Relaxed structures from a DFT study of N on O's site in MgAl2O4 (Fd-3m)

They can include metastable forms and reference structures, such as a clean host or a free molecule. Learned potentials proposed many of the starting structures, and made any amorphous part.

A periodic cell (Al24Mg12NO47, charge +1, atomic moments summing to 1.5 μB), relaxed in r2SCAN with forces of up to 0.19 eV/Å left:
84
Lattice="-8.0847 -4.0424 4.0424 -4.0424 4.0424 8.0847 -4.0424 8.0847 -4.0424" pbc="T T T"
Al -4.048 6.048 -2.027
O -5.958 6.164 -1.917
O -9.991 3.923 -0.108
O -4.144 6.168 -0.118
O -5.949 7.965 -0.108
Al -2.03 2.029 -0.001
Al -8.081 4.031 0.003
Al -6.047 6.059 -0.009
O -3.927 1.908 0.12
O -6.174 4.161 0.111
O -7.996 5.949 0.146
Mg -11.218 4.982 0.907
Mg -7.069 1.012 1.015
Mg -7.077 9.086 0.998
O -3.926 0.106 1.92
O -10.231 1.903 1.893
O -2.119 1.908 1.915
O -7.96 4.149 1.923
O -6.123 5.95 1.911
Al -2.027 -0.001 2.022
Al -4.03 2.017 2.027
Al -6.03 4.028 2.014
O -8.207 -0.102 2.116
O -5.944 2.138 2.118
O -12.232 3.923 2.133
O -4.135 3.928 2.131
Al -7.957 6.02 2.059
N -10.016 6.25 2.109
O -8.239 7.918 2.113
Mg -5.056 -1.004 3.037
Mg -9.109 3.024 3.015
Mg -5.021 7.077 3.043
O -8.205 -1.883 3.919
O -10.009 -0.102 3.918
O -4.154 2.13 3.938
O -5.944 3.943 3.923
O -8.181 6.161 3.943
O -10.012 7.918 3.885
Al -8.106 0.029 4.018
Al -6.072 2.048 4.015
Al -12.121 4.032 4.044
Al -4.03 4.041 4.044
Al -8.08 8.074 4.045
O -6.189 0.146 4.124
O -7.982 1.936 4.142
O -11.979 5.949 4.129
O -6.188 8.182 4.129
O -7.994 9.978 4.13
O -10.201 4.149 4.164
Al -10.066 6.02 4.167
Mg -11.127 9.086 5.047
Mg -11.11 1.012 5.056
Mg -7.054 5.034 5.071
O -8.001 0.146 5.936
O -6.184 1.953 5.94
O -7.995 8.182 5.937
Al -6.119 0.113 6.006
O -12.014 4.161 5.951
O -3.926 4.156 5.96
O -10.213 5.95 6.001
Al -8.11 2.048 6.053
Al -10.111 4.029 6.095
Al -12.133 6.059 6.077
Al -6.071 8.078 6.054
O -10.006 2.138 6.181
O -8.202 3.943 6.182
O -14.042 6.163 6.166
O -5.954 6.176 6.171
O -12.232 7.965 6.176
Mg -9.088 -1.004 7.068
Mg -5.057 3.046 7.067
Mg -9.082 7.077 7.103
O -8.187 2.13 7.971
O -9.994 3.927 7.99
O -12.242 6.168 7.98
Al -10.097 2.017 8.095
Al -8.081 4.042 8.095
Al -14.152 6.048 8.076
O -10.205 0.106 8.199
O -12.005 1.907 8.198
O -6.164 4.156 8.199
O -10.209 1.908 10.006
Al -10.103 -0.001 10.097
Al -12.126 2.029 10.095
